Simulation summary

* (11-20)-oriented GaAlN2 surface in R3m, thickness t = 4.7 Å: PET-OMat-S (machine-learned potential) E_surf 2.06 J/m2
* Zr2Ni in I4/mcm, (101) surface, 8.0 Å film: GGA-PBEsol average nearest-neighbor distance ⟨dNN⟩ 2.587 Å, height difference between the highest and lowest nuclei in the film 6.564 Å, closest atom–atom distance 2.524 Å
* Mg2Al3InS8 in R-3m: HSE (remark: doubtful: it includes the strain energy of another functional's geometry) formation energy referenced to the Fd-3m phases of MgIn2S4 and MgAl2S4 13.69 meV per atom
* ScInN2 in R-3m: GGA-PBEsol εs 43.0
* Ge3H, sheet, with F for the outermost H: HSE calculated bandgap energy 0.93 eV
* GaF3 in R-3c: r²SCAN a 4.936 Å, unit-cell parameter c 13.10 Å [experimental value: a = 5, c = 12.97 Å (VF3 type)]
* Sc4AlInN6 in C2, C substituting for N (site 1 of 3), 1 in 24: GGA-PBE a 5.520 Å, b lattice parameter 9.557 Å, unit-cell parameter c 5.476 Å, ⟨dNN⟩ (dopant site, 6-fold coordination) 2.248 Å, per-atom volume change ΔV/V0 0.514 %
* tetradymite-type Sb2SeTe2, ultrathin sheet, 2L: PET-MAD-S 1.6+D3(BJ) (machine-learned potential) energy of cleavage 0.35 J/m2
* ruthenium ditelluride in Pa-3: GGA-PBE volume 22.5 Å³/atom [experimental value: volume 21.75 Å³/atom (diffraction)]
* SnGeS4 in P2/m, ultrathin sheet, 3L: PBE+D3 electron affinity χ 5.60 eV
* Sn2GeSi9 in P31m: r²SCAN direction-averaged hole mass mh (harmonic mean) 0.198 m_0, modulus of rigidity (Hill average) 56.52 GPa, Young's modulus (Voigt–Reuss–Hill average) 137.7 GPa, highest Γ-point phonon frequency of the simulation cell 471.1 1/cm, formation energy referenced to the P3m1 phases of SnSi3 and GeSi3 -2.488 meV per atom, Hill-averaged Poisson ratio 0.218
* indium(III) telluride in Imm2: PET-OMAD-S (machine-learned potential) volume 34.7 Å³/atom [experimental value: In2Te3 (F-43m): volume 35.18 Å³/atom (diffraction)]
* VW2Si6 in Immm: GGA-PBE DOS near EF (about ±0.2 eV) 0.299 states/eV per atom
* (1 1 0)-oriented zinc-blende SnGe surface, H-capped slab of thickness 8.8 Å: GGA-PBE calculated bandgap energy 0.54 eV
* (11-20)-oriented CuPt-ordered AlGaAs2 surface, thickness t = 12.2 Å: revPBE+D3(BJ) ionization energy 5.05 eV
* FeB-type YPt: LDA calculated bandgap energy 0.00 eV